{"formula": "ordered Sc₀.₇₅In₀.₂₅N", "sg": "P4/mmm, no. 123", "xc": "DFT (r2SCAN)", "isotropic shear modulus μ (Hill approximation) [GPa]": 144.1, "Hill-averaged Young's modulus [GPa]": 350.4, "C11 [GPa]": 419.5, "C12 [GPa]": 79.08, "C13 [GPa]": 123.2}
{"formula": "Ge", "sg": "Ia-3", "xc": "DFT (LDA)", "DOS within ~0.2 eV of EF [states/eV per atom]": 0.189}
{"formula": "ordered Ge₂.₅Si₀.₅N₄", "sg": "R3̄m, no. 166", "case": "-1.2% [11̄00] uniaxial strain", "xc": "rSCAN", "remark": "doubtful", "reciprocal of the direction-averaged inverse hole effective mass [m0]": 0.775}
{"formula": "MgHgCl₂Br₂", "sg": "Cm, no. 8", "xc": "DFT (LDA)", "volume per atom [Å³ per atom]": 24.4}
{"formula": "Ir2CoNi5Si8", "sg": "Pm", "case": "+1.5% biaxial strain in the (001) plane", "xc": "DFT-PBE", "lattice constant a [Å]": 5.339, "cell parameter along the b axis [Å]": 3.389, "lattice constant c [Å]": 11.52, "ρ_calc [g/cm³]": 7.661, "mean nearest-neighbour distance [Å]": 2.316, "shortest Si–neighbor distance in the first coordination shell [Å]": 2.272}
{"formula": "NaCrTeS4", "sg": "P2/m", "xc": "PET-OMat-S (machine-learned potential)", "ΔHf [eV/atom]": -0.51}
{"formula": "Co₂Ni₂Cu", "sg": "R3m, no. 160", "case": "(0001) in-plane biaxial strain of +1.5%", "xc": "DFT (LDA)", "volume per atom [Å³ per atom]": 10.4}
{"formula": "CdZnSi₂Se₆", "sg": "R3, no. 146", "xc": "DFT-PBEsol", "ΔHf [eV/atom]": -0.37}
{"formula": "rutile TiO₂", "case": "at 6 GPa", "xc": "PBE0", "calculated band gap [eV]": 4.11, "expt.": "TiO2 (rutile, P42/mnm) at ambient pressure: band gap = 3.0 eV (direct)"}
{"formula": "ordered Sc₀.₇₅Al₀.₂₅N", "sg": "I4/mmm, no. 139", "xc": "PET-MAD-S 1.6 (machine-learned potential)", "isotropic shear modulus μ (Hill approximation) [GPa]": 170.0, "Hill-averaged Young's modulus [GPa]": 401.6, "C11 [GPa]": 397.7, "C12 [GPa]": 101.8, "C13 [GPa]": 113.3, "C33 [GPa]": 441.1}
{"formula": "Sr2OCl2", "sg": "Cmmm", "case": "at 1.5 GPa", "xc": "DFT-PBE", "remark": "doubtful", "reciprocal of the direction-averaged inverse hole effective mass [m0]": 2.119}
{"formula": "Si₃As₄", "sg": "P4̄3m, no. 215", "xc": "r2SCAN+SOC", "volume per atom [Å³ per atom]": 21.6}
{"formula": "Ga₄Al₂N₃P₃", "sg": "Cm, no. 8", "case": "(100) in-plane biaxial strain of -3%", "xc": "MACE-MPA-0 (machine-learned potential)", "volume per atom [Å³ per atom]": 15.1}
{"formula": "1T-PdTe₂", "case": "+2% [11̄00] uniaxial strain", "xc": "DFT (r2SCAN)", "volume per atom [Å³ per atom]": 25.2, "expt.": "unstrained PdTe2 (P-3m1): volume = 23.90 Å³/atom (113 K, diffraction)"}
{"formula": "FePS₄", "case": "2D sheet, lattice parameters set to NiPS₄ values", "xc": "DFT-PBE", "vacuum work function [eV]": 5.24}
{"formula": "TiSnS₂Se₂", "sg": "P3m1, no. 156", "xc": "DFT (LDA)", "volume per atom [Å³ per atom]": 21.7}
{"formula": "ScCu₂InO₄", "sg": "P3̄m1, no. 164", "case": "(0001) in-plane biaxial strain of +1%", "xc": "DFT (r2SCAN)", "lowest ω_opt(Γ) (< 0 if imaginary) [cm⁻¹]": 43.23}
{"formula": "MnCoNi2", "sg": "F-43m", "case": "on the lattice of PdCoNi2", "xc": "DFT-PBE", "average vF [10⁵ m/s]": 1.587, "spin polarization ratio near the Fermi energy [%]": -71.80, "largest on-site spin moment [μ_B]": 3.285}
{"formula": "WMo₃Se₂Te₆", "sg": "P3m1, no. 156", "case": "-3% [11̄00] uniaxial strain", "xc": "rev-vdW-DF2", "lattice constant a [Å]": 3.405, "lattice constant c [Å]": 27.76, "ρ_calc [g/cm³]": 8.163, "mean nearest-neighbour distance [Å]": 2.652, "shortest Te–neighbor distance in the first coordination shell [Å]": 2.700, "maximum first-shell bond length around tellurium [Å]": 2.732}
{"formula": "ordered Na₂Se₀.₂₅S₀.₇₅", "sg": "Pm3̄m, no. 221", "xc": "DFT-PBE", "isotropic shear modulus μ (Hill approximation) [GPa]": 17.24, "Hill-averaged Young's modulus [GPa]": 42.64, "C11 [GPa]": 51.09, "C12 [GPa]": 14.96, "C44 [GPa]": 16.71}
{"formula": "KCu₂NbSe₄", "sg": "Ama2, no. 40", "xc": "DFT (r2SCAN)", "remark": "doubtful", "me* [m0]": 1.49}
{"formula": "In₃Al₂GaP₃As₃", "sg": "Cm, no. 8", "case": "-3% axial strain along [001] at fixed cross-section", "xc": "GLLB-SC", "calculated band gap [eV]": 2.15}
{"formula": "MgNbPBr", "sg": "Pmm2, no. 25", "xc": "DFT-PBEsol", "ΔHf [eV/atom]": -0.14}
{"formula": "ordered Si₀.₅Ge₀.₅", "sg": "P3m1, no. 156", "case": "+1.5% axial strain along [0001] at fixed cross-section", "xc": "PW91", "elastic strain energy [meV/atom]": 2.695, "tension-positive uniaxial stress [GPa]": 2.570}